First-principles data

Crystal & Symmetry & Case & Functional & Computed band gap E$_g$ [eV] & measured \\
\hline
Gd0.125Y0.875VO3 & Pnma & random alloy & hybrid DFT (HSE06) & 2.4 & - \\
Sr3V1.75Ti0.25O7 & I4/mmm & random alloy & hybrid DFT (HSE06) & 2.3 & - \\
LaGa$_{0.875}$Ti$_{0.125}$O$_3$ & Pnma & disordered solid solution & hybrid DFT (HSE06) & 2.4 & - \\
Hf3TaC4 & R-3m & - & DFT (r2SCAN) & 0.0 & - \\
BaGe4O9 & P321 & - & DFT (r2SCAN) & 4.0 & - \\
chalcopyrite InAgTe$_2$ & - & - & r²SCAN+rVV10 & 0.6 & band gap = 1.03 eV \\
Ca$_{0.762}$Sr$_{2.238}$SnO & Pm$\bar{3}$m & disordered solid solution & hybrid DFT (HSE06) & 0.2 & - \\
CaZr$_{0.25}$Sn$_{0.75}$O$_3$ & Pnma & disordered solid solution & hybrid DFT (HSE06) & 4.8 & - \\
Ni$_3$Sb$_4$O$_6$F$_6$ & I$\bar{4}$3m & - & r²SCAN+U & 3.5 & - \\
Lu$_{1.25}$Y$_{0.75}$O$_3$ & Ia$\bar{3}$ & disordered solid solution & hybrid DFT (HSE06) & 5.5 & - \\
GaAs0.927N0.073 & F-43m & random alloy & hybrid DFT (HSE06) & 0.8 & - \\
SrY$_{0.25}$In$_{1.75}$O$_4$ & Pnma & disordered solid solution & hybrid DFT (HSE06) & 3.7 & - \\
magnesium nickel oxide Mg$_5$Ni$_3$O$_8$ & R$\bar{3}$m & - & r²SCAN+U & 4.0 & - \\
GeSe1.25S0.75 & I-42d & random alloy & hybrid DFT (HSE06) & 2.7 & - \\
aluminum sulfide Al$_2$S$_3$ & I4$_1$/amd & - & DFT (r2SCAN) & 2.1 & Al2S3 (α, P61): band gap = 4.1 eV (300 K) \\
GdGa$_{0.875}$Ti$_{0.125}$O$_3$ & Pnma & disordered solid solution & hybrid DFT (HSE06) & 2.5 & - \\